Si (I4/mmm) by rSCAN → volume 14.2 Å^3/atom [lab value: Si (Fd-3m): volume = 20.02 Å³/atom (298 K, diffraction)]
Si11C (Pm), -0.5% biaxial strain in the (001) plane by Tersoff (force field) → volume 17.8 Å^3/atom
Pb3HfZrTiO9 (P3m1) by MACE-MPA-0 (machine-learned potential) → volume 14.3 Å^3/atom
tetragonal tin lead germanide (SnPbGe2) (P-4m2, no. 115) by vdW-DF-cx → volume 31.2 Å^3/atom
rhombohedral CrMn4Co10Ga5 intermetallic (R-3m, no. 166) by PBE → volume 11.7 Å^3/atom
monoclinic O2 Si1 (C2/c, no. 15), under biaxial strain of -0.8% in the (010) plane by AM05 → volume 15.5 Å^3/atom [lab value: unstrained O2 Si1 (C2/c): volume = 17.22 Å³/atom (diffraction)]
tetragonal Ga1 Si1 (I-4m2, no. 119) by PET-OMAD-S (machine-learned potential) → volume 16.6 Å^3/atom
monoclinic Cs2 N2 O3 S3 (Pm, no. 6) by revPBE → volume 27.0 Å^3/atom
hexagonal mercury tin nitride (HgSnN2) (P-6m2, no. 187) by PBE+D3(BJ) → volume 17.8 Å^3/atom
zinc-blende SiSn, 2 GPa by r²SCAN → volume 26.4 Å^3/atom
Mn2FeZnC (P4/mmm), +1.6% uniaxial strain along [001] by PBE → volume 11.4 Å^3/atom
Nb2NPO (P2/m) by PBEsol → volume 17.3 Å^3/atom